Simulation summary

## Nb4Si3GeS4 [I-42m]
TM results
remark: doubtful: it includes the strain energy of another functional's geometry
formation energy: -0.83 eV atom⁻¹

## InBi2SbTe6 [Cm]
vdW-DF3-opt1 results
remark: doubtful: it includes the strain energy of another functional's geometry
formation energy: -0.19 eV atom⁻¹

## Ga2SrO4 [C2]
DFT-HSE06 results
calculated lowest direct band-gap energy E_dir: 4.701 eV

## Ti6O [P-31m], -1% uniaxial strain along [11-20]
CHGNet 0.3.0 (machine-learned potential) results
frequency of the lowest Γ-point optical mode (negative values denote imaginary frequencies): -112.9 cm^-1

## GaAlCo3Sr [P63/mmc]
vdW-DF results
remark: doubtful: it includes the strain energy of another functional's geometry
formation energy: -0.16 eV atom⁻¹

## AlZnAuSc [F-43m]
DFT-PBEsol results
frequency of the lowest Γ-point optical mode (negative values denote imaginary frequencies): 105.7 cm^-1
electron MFP at room temperature: 6.108 nm

## SnS [Cmc21], -1.5% (001) biaxial strain
r²SCAN+rVV10 results
volume per atom: 24.4 Å³ per atom
measured: unstrained SnS (Pnma): volume 24.54 Å³/atom (diffraction)

## TiRuTe [F-43m], on the lattice of TiFeTe
DFT-HSE06 results
calculated E_gap: 1.71 eV

## Lu2ZrO5 [C2/c]
SevenNet-l3i5 (machine-learned potential) results
volume per atom: 13.9 Å³ per atom

## AuK4HCl2 [P2/m]
DFT-PBEsol results
frequency of the lowest Γ-point optical mode (negative values denote imaginary frequencies): 37.88 cm^-1
direction-averaged optical dielectric constant: 2.954
zero-frequency electronic refractive index (directional average): 1.719

## PdPtHf4 [P4/mmm]
RPA@r²SCAN results
formation energy: -0.63 eV atom⁻¹

## PbCo2La2Si [P4mm]
DFT-HSE06 results
calculated E_gap: 0.00 eV

## GaInAg2Se4 [I-42m]
DFT-PBEsol results
remark: without LO-TO splitting
highest optical phonon frequency at Γ: 244 cm^-1

## InCoMn2 [F-43m], -1.5% (111) biaxial strain
DFT-HSE06 results
remark: not the ground state
calculated E_gap: 0.00 eV

## Zn3CaSr2Ba6 [Cmm2]
DFT-PBEsol results
remark: doubtful: it relaxed to a cell whose proportions differ from the given one's by over 8%
mean density of states in a window of roughly ±0.4 eV centred on EF: 1.174 states/eV per atom
G_VRH: 10.52 GPa
Hill-averaged Young's modulus: 25.41 GPa
Γ-point frequency of the computational cell's topmost phonon branch: 134.5 cm^-1
E_mix (ref. Ba2SrZn and Ba2CaZn, both P4mm): 1.418 meV atom⁻¹
Poisson's ratio from the Hill-averaged bulk and shear moduli: 0.207

## GaAlP2O8 [Cm]
DFT-HSE06 results
calculated lowest direct band-gap energy E_dir: 6.405 eV

## CuCo3MnZr [R3m]
AM05 results
mean density of states in a window of roughly ±0.4 eV centred on EF: 1.133 states/eV per atom
spin polarization near the Fermi level: -21.59 %
largest local magnetic moment (spin contribution): 2.389 μ_B

## ZnCd5O6 [P-4m2]
SevenNet-l3i5 (machine-learned potential) results
Γ-point frequency of the computational cell's topmost phonon branch: 535.4 cm^-1

## CdBeO2 [Pmn21]
DFT-PBEsol results
formation energy: -1.79 eV atom⁻¹

## AgInCu [P21/m]
MACE-MPA-0 (machine-learned potential) results
remark: without LO-TO splitting
highest optical phonon frequency at Γ: 155 cm^-1

## Cd2Zn3S2Te3 [Cm]
DFT (LDA) results
remark: doubtful: it includes the strain energy of another functional's geometry
formation energy: -0.49 eV atom⁻¹

## Al2Ni3AuTi2 [P-4m2]
MACE-MPA-0 (machine-learned potential) results
volume per atom: 13.7 Å³ per atom

## Al2Ga2N3P [P3m1], using the In2Al2N3P cell parameters
DFT-r2SCAN results
mean nearest-neighbour distance: 2.057 Å
d_avg (Ga site to first-shell neighbours): 2.168 Å

## LaPt2Sn [R-3m]
DFT-r2SCAN results
room-temperature resistivity: 19.3 μΩ-cm

## RhCoCs2S4 [Imm2]
DFT-r2SCAN results
ρ: 3.982 g/cm^3
mean nearest-neighbour distance: 2.521 Å
a: 7.096 Å
lattice parameter b: 11.90 Å
c: 5.488 Å
avg. distance from Co to its 4 NNs: 2.201 Å

## half-Heusler BiRhHf
DFT (LDA) results
volume per atom: 20.8 Å³ per atom

## tetragonal GaAgS2, uniaxially strained by +1.5% along [001]
DFT-PBEsol results
remark: without LO-TO splitting
highest optical phonon frequency at Γ: 350 cm^-1
measured: unstrained GaAgS2 (I-42d): highest zone-centre phonon 368 cm⁻¹ (a transverse E mode)

## AlGa2B2P5 [R3m]
PET-OMat-S (machine-learned potential) results
formation energy: -0.23 eV atom⁻¹

## Tl2MgS4 [R-3m], using the MgTl2Se4 cell parameters
BEEF-vdW results
remark: without LO-TO splitting
highest optical phonon frequency at Γ: 313 cm^-1

## hexagonal BN, [0001]–[1-100] shear strain: +1.5%
rVV10 results
remark: doubtful: the differences between the cells may be largely numerical noise or rounding; without LO-TO splitting
highest optical phonon frequency at Γ: 1325 cm^-1
measured: unstrained BN (hexagonal, P63/mmc): highest zone-centre phonon 1370 cm⁻¹ (Lorentz oscillator parameters from literature infrared data)

## NbCs2O3F [I4mm]
r²SCAN+D3(BJ)-ATM results
hole effective mass (harmonic mean over directions): 1.689 mₑ

## ZnHg2Cd2S5 [I-4m2], -1% (001) biaxial strain
DFT-HSE06 results
calculated E_gap: 1.47 eV